Simulation summary

When B1 CsI is calculated with PBE+D3(BJ)+SOC, the atomic volume is 57.0 Å3/atom. As measured, CsI (Pm-3m) has a volume of 47.62 Å³/atom (diffraction). We ran PBEsol on cubic NbC (-2.4% biaxial strain in the (001) plane) and found that its crystal density is 8.275 g/cm^3, its mean nearest-neighbor separation is 2.168 Å, its shortest C nearest-neighbour distance is 2.168 Å, its longest center-to-vertex distance in the C coordination polyhedron is 2.239 Å and its strain component in the direction normal to (001) is 0.807 %. As measured, unstrained NbC (Fm-3m) has a density of 7.8 g/cm³ (298 K). We ran r2SCAN on rocksalt CsBr (Fm3̄m) and found that its calculated lowest direct band-gap energy E_dir is 4.890 eV. Measurements on CsBr (Pm-3m) find a band gap of 7.3 eV. We ran RPBE on WHfO4 (Cmmm) (remark: doubtful: it includes the strain energy of another functional's geometry) and found that its E_f is -2.27 eV atom⁻¹. When PbBe₂Ge₂ (P4/nmm) (+4.5% uniaxial strain along [100]) is calculated with PBEsol, the atomic volume is 16.9 Å3/atom. When Hg₂Cd₂S₃Se (P3m1) (-1.5% biaxial strain in the (11-20) plane) is calculated with LDA, the atomic volume is 25.1 Å3/atom. We ran TPSS on Al5InAsSb5 (Cm) (remark: doubtful: it includes the strain energy of another functional's geometry) and found that its E_f is -0.16 eV atom⁻¹. We ran PBEsol on PbCdS2O6 (Pm) (on the lattice of PbCdSe2O6) and found that its mean nearest-neighbor separation is 1.727 Å and its mean distance between the sulfur site and the 3 closest atoms is 1.555 Å. When Sm (P6₃/mmc) is calculated with PBE, the softest optical mode frequency at q = 0 (negative if unstable) is 48.26 1/cm. When GaBP₂ (P4̄m2) is calculated with r2SCAN, the hole effective mass m_h* harmonically averaged over directions is 0.244 m_e. When La₂Ag₂ZnSn (Pc) (on the lattice of La2Pd2ZnSn) is calculated with PBEsol, the mean nearest-neighbor separation is 2.763 Å and the mean distance between the silver site and the 3 closest atoms is 2.691 Å. We ran MACE-MPA-0 (machine-learned potential) on Pt₃PdSi₂ (Amm2) (-1% biaxial strain in the (010) plane) and found that its energy difference ΔE with respect to the unstrained lattice is 1.469 meV atom⁻¹ and its average in-plane stress (tensile positive) is -1.596 GPa. We ran PBEsol on InFeNP (Pmm2) and found that its longest center-to-vertex distance in the Fe coordination polyhedron is 1.826 Å. We ran PET-OMat-S (machine-learned potential) on Zn₆S₂Se₃Te (Cm) (-1.2% uniaxial strain along [010]) and found that its energy difference ΔE with respect to the unstrained lattice is 0.792 meV atom⁻¹ and its uniaxial stress (tension positive) is -0.918 GPa. We ran PBEsol on Hf₇ZrN₈ (P6̄m2) (-2% biaxial strain in the (10-10) plane) and found that its c-axis length is 21.12 Å, its crystal density is 13.63 g/cm^3, its mean nearest-neighbor separation is 2.215 Å, its shortest N nearest-neighbour distance is 2.209 Å, its longest center-to-vertex distance in the N coordination polyhedron is 2.268 Å and its strain component in the direction normal to (101̄0) is 1.098 %. We ran SevenNet-0 (machine-learned potential) on VPt2NiSi2 (Pmc21) and found that its atomic volume is 13.8 Å3/atom.